Computed values

r2SCAN predicts that hexagonal Ni<sub>7</sub>CuGe<sub>2</sub>Si<sub>2</sub> [P-62m, #189] has a V/N of 11.5 A^3/atom.

r2SCAN gives Y2Ni7Pt48Zn7 [Fm-3m] a V/N of 14.9 A^3/atom.

PBEsol predicts that hexagonal Zr<sub>3</sub>Ta<sub>2</sub>Zn<sub>3</sub>C [P6<sub>3</sub>/mcm, #193] has a V/N of 16.1 A^3/atom.

HSE06 gives rhombohedral CuHfNSe [R-3m, #166] a V/N of 15.2 A^3/atom.

r2SCAN gives orthorhombic SrRhGa<sub>4</sub> [Pmma, #51] a V/N of 19.4 A^3/atom.

In experiments on Bi2O3 (P-421c), the volume is 16.88 Å³/atom (diffraction). HSE06 gives cubic Bi<sub>2</sub>O<sub>3</sub> (bismuth sesquioxide) [Fd-3m, #227] (spin-restricted) a V/N of 18.6 A^3/atom.

r2SCAN gives orthorhombic Ag<sub>12</sub>RuO<sub>4</sub>(PO<sub>4</sub>)<sub>3</sub> [F222, #22] a V/N of 13.9 A^3/atom.

r2SCAN gives rhombohedral KSn<sub>2</sub>Sb<sub>2</sub> [R-3m, #166] a V/N of 34.0 A^3/atom.